Computed values

formula  symmetry  lab value  theory  volume per atom [Å³ per atom]
Ra4SnSiS8  Pmc21, No. 26  -  r2SCAN+rVV10  28.9
Mg3Hg12VSe16  R3m, No. 160  -  r2SCAN+rVV10  28.2
Ag8Hg3Ge4RuTe8S8  C2, No. 5  -  r2SCAN+rVV10  26.1
BaMn3O6  C2/m, No. 12  -  DFT-r2SCAN  11.5
BaMg5Cu2  Immm, No. 71  -  DFT-r2SCAN  23.7
CsBiSiS4  P21/c, No. 14  volume = 27.98 Å³/atom (153 K, diffraction)  r2SCAN+rVV10  27.9
La4Zn2O  Fd-3m  -  DFT-r2SCAN  25.2
La12In20O47Se  P1, No. 1  -  DFT-HSE06  15.1
MgCdSi2P4  I-4, No. 82  -  DFT-HSE06  21.0
LiAsO3 (lithium metaarsenate)  C2/c, No. 15  volume = 11.80 Å³/atom (diffraction)  DFT-r2SCAN  11.6
3R-molybdenum disulfide  -  volume = 17.73 Å³/atom (diffraction)  r2SCAN+D4  18.1
Mg2Mn2Ta2O9  P-3c1, No. 165  -  DFT-r2SCAN  11.2
Pd3CuGa  Cmcm  -  r2SCAN+rVV10  13.8
Gd11ScAl20O48  F222  -  DFT-r2SCAN  11.0
Ca3Al2Ge3  Pnma, No. 62  -  DFT-r2SCAN  22.8
RuTeSe  P213  -  HSEsol  19.1
Sr5Cr5O14  R-3m  -  DFT-r2SCAN  12.5
AuIn7Te4Se16  I-4, No. 82  -  r2SCAN+rVV10  28.2
Ni2PdSe2  I4/mmm, No. 139  -  DFT-r2SCAN  15.7
CoAl24B7N32  P1  -  DFT-r2SCAN  9.7
MoBe8Ge4Si3P16  I-4, No. 82  -  DFT-r2SCAN  17.3
MgSO4  Cmcm  volume = 11.03 Å³/atom (300 K, diffraction)  DFT-r2SCAN  11.0
Ba5Sc6O14  Cmc21  -  DFT-r2SCAN  18.4
Li3In(PO4)2  C2/m, No. 12  -  DFT-r2SCAN  10.1